Computed values

We ran r²SCAN on Fr2Au6Se3S (Cm, monoclinic) and found that its calculated E_gap is 2.4 eV.
When Ag2ZnSiSe4 (Pmn21, orthorhombic) is calculated with mBEEF, the calculated E_gap is 1.2 eV.
When MgZn2As2 (P-3m1, trigonal) is calculated with r2SCAN50, the calculated E_gap is 2.8 eV.
We ran LDA (VWN) on GaBNAs (P-6m2, hexagonal) and found that its calculated E_gap is 0.3 eV.
We ran HSE06+D3(BJ) on BTe (R-3m, rhombohedral) and found that its calculated E_gap is 2.1 eV.
When pyrite platinum diphosphide is calculated with HSE06, the calculated E_gap is 1.8 eV.
When InAl2NSb2 (Imm2, orthorhombic) is calculated with HISS+SOC, the calculated E_gap is 0.0 eV.
We ran HSE06 on C11b Cr2Al and found that its calculated E_gap is 0.0 eV.
When GaAl3N4 (Amm2, orthorhombic) (+2% uniaxial strain along [100], other dimensions held) is calculated with HSE06, the calculated E_gap is 4.5 eV. As measured, Al0.75Ga0.25N (alloy, wurtzite, P63mc) has a band gap of 5.25 eV (film, 300 K, deep-UV photoluminescence).
We ran HSE06 on MgCdGe2P4 (I-4) and found that its calculated E_gap is 2.2 eV.
When BaCaS2 (R-3m) (+1.6% biaxial strain in the (0001) plane, other dimensions held) is calculated with WC, the calculated E_gap is 2.0 eV.
We ran TASK on AgAlS2 (silver aluminum disulfide) (R-3m, rhombohedral) (+2% biaxial strain in the (0001) plane) and found that its calculated E_gap is 3.2 eV. As measured, unstrained AgAlS2 (I-42d) has a band gap of 3.13 eV (single crystal, room-temperature gap).